According to r²SCAN, BaPtAuBiSb (P21/m) has a shortest nearest-neighbor distance of 2.697 angstrom.
According to HSE, K2Cd2F2BrCl3 (Pm) has a formation energy per atom of -1.9 eV per atom.
According to HSE, a neutral Ni-on-Zr antisite in HfZrNi4 (F-43m) (24-atom cell, from the pure elements) (remark: doubtful: it includes the strain energy of another functional's geometry) has an E_f of -0.7 eV.
At the r²SCAN level, a neutral B interstitial in CaIn6Ga (P4/mmm) (32-atom cell) shows a maximum host-atom displacement Δr_max of 0.204 angstrom.
According to HSE, the (100) surface of MgYAl4 (Immm) (8.9 Å film) has an electronic density of states near the Fermi level (within about 0.2 eV) of 0.436 states/eV per atom.
According to HISS, a (112̄0)-cut slab of In₄NP₃ (about 10 Å thick) has a VBM depth below vacuum of 5.8 eV.
At the HSE level, ScSbTe(100) surface (Pnma) (15.0 Å film) (remark: doubtful: it includes the strain energy of another functional's geometry) shows a surface formation energy of 0.9 J/m2.
At the BEEF-vdW level, Fe incorporated on the Mg sublattice in wurtzite-stannite MgCu₂SiS₄ (1 in 4) shows a total spin magnetic moment of the cell of 4 Bohr magnetons and a maximum site-projected spin moment of 3.193 Bohr magnetons.
According to GGA-PBEsol, Ta₆Nb₅(001) surface (C2/m) (12.4 Å film) has a surface formation energy of 2.9 J/m2.
At the HISS level, Ca₃ZnAl₃Ge₂(101̄0) surface (P6̄2m) (18.1 Å film) shows a computed bandgap energy of 0.0 eV.
At the HSE level, the (100) surface of MnPdNiGa (I-4m2) (7.6 Å film) shows a work function φ of 4.3 eV.
According to PET-MAD-S 1.6 (machine-learned potential), Pt₃SSe₂Te₃ (Cm) (remark: doubtful: it includes the strain energy of another functional's geometry) has a formation energy per atom of -0.4 eV per atom.
At the sX-LDA level, the (001) surface of AgAs2 (P21/c) (11.6 Å film) shows a computed E_g (direct) of 0.564 eV.
Measurements on bulk MgCu2O3 (Pmmn) find a band gap of 1.0 eV. According to LDA+U, a (010) slab of güggenite (MgCu₂O₃) (18.7 Å film) has a computed bandgap energy of 0.0 eV.
According to PET-MAD-S 1.6 (machine-learned potential), Ba3AlSb2SO8 (P-1) (close pair) (remark: doubtful: the cells may differ in a second way, such as a distortion that only some of them made, so their differences needn't come from the stated change) has a pair binding energy (negative = bound) of -1.045 eV.
In the lab, undoped LiTaO3 (R3c) shows a band gap of 4.7 eV. According to PBEsol0, Se incorporated on the O sublattice in ferroelectric LiTaO₃ (1 in 24) has a computed widest DOS gap near the Fermi level E_F of 3.723 eV and a computed energy of the lowest unoccupied state relative to the highest occupied state of 3.723 eV.